First-principles data

| crystal | symmetry | system | functional | computed energy band gap [eV] | lab value |
|---|---|---|---|---|---|
| α-N | Pa-3 | +2.25% shear strain between [001] and [110] | DD-r2SCANH | 14.46 | N2 (Pa-3): optical gap = 8.5 eV (film, 6 K, VUV absorption) |